Computed values

Within SevenNet-0 (machine-learned potential), ErPdCu$_{4}$ [F$\bar{4}$3m, No. 216] is found to have an average volume per atom of 14.5 Å^3/atom. NdInOSe2 [P4/nmm] (at 4.5 GPa) was studied in PBEsol, where its average volume per atom equals 19.8 Å^3/atom. Sc$_{3}$InN$_{4}$ [Pm$\bar{3}$m, No. 221] (P = 6 GPa) was studied in PET-OMat-S (machine-learned potential), where its average volume per atom equals 11.6 Å^3/atom. LaTaNbIr2 [I-4m2] was studied in optB88-vdW, where its average volume per atom equals 21.4 Å^3/atom. SbGa3N3As [Cm] was studied in r²SCAN+SOC, where its average volume per atom equals 15.1 Å^3/atom. Within r2SCAN, K$_{2}$CaIBr$_{3}$ [Cm, No. 8] is found to have an average volume per atom of 35.2 Å^3/atom. When LiNi2P2 (I4/mmm) is measured, the volume is 13.04 Å³/atom (diffraction). Within SOGGA11, LiNi$_{2}$P$_{2}$ [Fmmm, No. 69] is found to have an average volume per atom of 13.3 Å^3/atom. Ba$_{2}$Rh [P$\bar{3}$m1, No. 164] was studied in HSE06, where its average volume per atom equals 44.5 Å^3/atom.